WPF (space group #187) was studied in PBE+D3(BJ), where its average volume per atom equals 15 Å3/atom.

Within r²SCAN, ZnK₆Se₄ (space group #186) (at p = 1.5 GPa) is found to have an average volume per atom of 30 Å3/atom.

InB₂N₃ (space group #156) was studied in PW91, where its average volume per atom equals 9 Å3/atom.

In experiments on Ag (Fm-3m), the volume is 16.87 Å³/atom (diffraction). Ag (space group Fm-3m) was studied in LDA, where its average volume per atom equals 16 Å3/atom.